{"compound": "Hf3Nb2C2N3", "space_group": "Imm2", "method": "PET-OMat-S (machine-learned potential)", "bulk elastic modulus [GPa]": 259}
{"compound": "(10-10) caesium hexafluorozirconate surface", "space_group": "P-3m1, No. 164", "system": "21.4 Å film", "method": "SevenNet-0+D3(BJ) (machine-learned potential)", "surface energy per unit area [J/m^2]": 0.27}
{"compound": "InAlAsSb", "space_group": "P3m1", "system": "(11-20) surface, 13.0 Å film", "method": "HSEsol", "calculated band gap Eg [eV]": 1.39}
{"compound": "SnGeTe4", "system": "sheet", "method": "WC", "DOS within ~0.4 eV of EF [states/eV per atom]": 0.702}
{"compound": "ZnMgGeO4", "space_group": "C2/m, No. 12", "system": "N-on-O substitution (N_O) (site 1 of 3), 12.5% N", "method": "r2SCAN", "net spin magnetization integrated over the cell [Bohr magnetons]": 1, "max. atomic spin moment ms [Bohr magnetons]": 0.466}
{"compound": "ScNbSi4", "space_group": "F222", "method": "PET-OMat-S (machine-learned potential)", "formation enthalpy [eV atom⁻¹]": -0.45}
{"compound": "SnIn3", "space_group": "Fm-3m, No. 225", "method": "PET-MAD-S 1.6 (machine-learned potential)", "formation enthalpy [eV atom⁻¹]": 0.07}
{"compound": "AlN", "space_group": "P-6m2", "system": "sheet, 3 layers", "method": "HSE06@PBE", "E_vac − E_CBM [eV]": 2.42, "lab value": "AlN (P63mc): electron affinity = 1.9 eV"}
{"compound": "InAlPAs", "space_group": "Pm, No. 6", "method": "PBEsol", "average distance d_avg from In to the 4 nearest atoms [Å]": 2.571, "average distance d_avg from Al to the 4 nearest atoms [Å]": 2.429}
{"compound": "(11-20) MnFeSSe surface", "space_group": "R3m, No. 160", "system": "5.2 Å film", "method": "HSE06", "magnetic moment [μB/atom]": 1.58}
{"compound": "L10 NiFe", "space_group": "P4/mmm", "system": "(110) surface, 10.5 Å film", "method": "PET-OMat-S (machine-learned potential)", "surface energy per unit area [J/m^2]": 2.49}
{"compound": "alpha-tin(II) oxide", "system": "sheet, 2 layers", "method": "PBE+D3", "E_vac − E_CBM [eV]": 3.50, "lab value": "SnO (P4/nmm): electron affinity = 3.8 eV (printed film about 4 nm thick, UPS)"}
{"compound": "Ta2V2C3N", "space_group": "Fmm2", "method": "PBE", "average volume per atom [Å3/atom]": 10.4}
{"compound": "SbAsO4", "system": "N substituting for O (site 3 of 3) in a sheet, 1 in 16", "method": "HSE06@PBE", "E_vac − E_CBM [eV]": 4.79}
{"compound": "HfSSe", "space_group": "P3m1, No. 156", "system": "sheet, 5 layers", "method": "PBE+D3(BJ)", "energy of cleavage [J/m^2]": 0.45}
{"compound": "(010) Al3Cu surface", "space_group": "C2/m, No. 12", "system": "8.4 Å film", "method": "PBE", "calculated band gap Eg [eV]": 0.00}
{"compound": "TiGeC2", "space_group": "P63mc, No. 186", "system": "Ga-on-Ge substitution (Ga_Ge), 1 in 8", "method": "LDA", "remark": "doubtful", "calculated largest gap near EF [eV]": 0.865}
{"compound": "Zn2Sn3MgO6", "space_group": "Pm, No. 6", "system": "neutral O vacancy (V_O) (next to 3 Sn and 1 Zn), 24-atom cell, from the pure elements", "method": "vdW-DF-C09", "remark": "doubtful: it includes the strain energy of another functional's geometry", "E_f [eV]": 3.51}
{"compound": "TaVAs2Br2", "system": "sheet", "method": "optB86b-vdW", "DOS within ~0.4 eV of EF [states/eV per atom]": 0.660, "degree of spin polarisation around EF [%]": -9.21, "max. atomic spin moment ms [Bohr magnetons]": 0.758}
{"compound": "CuAg2", "system": "(0001) film, about 13 Å thick ({111} on the underlying cubic axes), with Mg for the outermost Ag", "method": "LDA", "remark": "doubtful: the k-mesh, or the interpolation on it, may be too coarse", "work function [eV]": 4.17}
{"compound": "CuCsCl2Br", "space_group": "Cmcm, No. 63", "method": "r2SCAN+D3(BJ)-ATM", "magnetic moment [μB/atom]": 0.20}
{"compound": "InSb3Se4TeS", "system": "sheet", "method": "HSE06", "remark": "doubtful", "E_vac − E_CBM [eV]": 4.53}
{"compound": "akimotoite (MgSiO3)", "space_group": "R-3", "method": "LDA", "average volume per atom [Å3/atom]": 8.6, "lab value": "volume = 8.75 Å³/atom (diffraction)"}
{"compound": "InAlNSb", "space_group": "P3m1", "method": "LDA", "DOS within ~0.4 eV of EF [states/eV per atom]": 0.240}